First-principles data

At the rigid-ion Morse (force field) level, K2NiF4-type TiSr2O4 ((001) biaxial strain, ε = -1%) shows a mean atomic volume of 13.7 Å³/atom. Experimentally, unstrained TiSr2O4 (I4/mmm) has a volume of 13.58 Å³/atom (diffraction).
At the GFN1-xTB (tight binding) level, alpha-Sn (Fd-3m) (-0.8% biaxial strain in the (110) plane) shows a mean atomic volume of 34.1 Å³/atom. In experiments on unstrained Sn (Fd-3m), the volume is 34.19 Å³/atom (diffraction).
According to PBEsol, Pd has a mean atomic volume of 14.6 Å³/atom. Experimentally, it has a volume of 14.75 Å³/atom (diffraction).
According to GFN1-xTB (tight binding), Ir (P = 8 GPa) has a mean atomic volume of 14.7 Å³/atom. In the lab, Ir (Fm-3m) at ambient pressure shows a volume of 14.15 Å³/atom (diffraction).
At the r2SCAN level, β-cristobalite SiO2 (I-42d) (at 8 GPa) shows a mean atomic volume of 11.7 Å³/atom. In experiments on SiO2 (P3121) at ambient pressure, the volume is 12.56 Å³/atom (diffraction).
At the PET-OMAD-S (machine-learned potential) level, PbSc3Se4 (Pm-3m) shows a mean atomic volume of 22.0 Å³/atom.
According to PBE, L10 CuAu has a mean atomic volume of 15.0 Å³/atom. As measured, CuAu (P4/mmm) has a volume of 14.39 Å³/atom (diffraction).
At the r2SCAN level, bct In (uniaxially strained by +1.2% along [100]) shows a mean atomic volume of 26.3 Å³/atom. When unstrained In (I4/mmm) is measured, the volume is 26.02 Å³/atom (diffraction).
At the optB88-vdW level, wurtzite AgBr (P6_3mc) shows a mean atomic volume of 31.3 Å³/atom. Measurements on AgBr (Fm-3m) find a volume of 24.07 Å³/atom (diffraction).
According to r2SCAN, hexagonal CdS has a mean atomic volume of 25.4 Å³/atom. In experiments on CdS (P63mc), the volume is 25.12 Å³/atom (diffraction).
At the LDA level, RuO2 (P42/mnm) shows a mean atomic volume of 10.1 Å³/atom. Experiment gives it a volume of 10.45 Å³/atom (diffraction).
According to PBEsol, Li4HI3 (Pm-3m) has a mean atomic volume of 23.2 Å³/atom.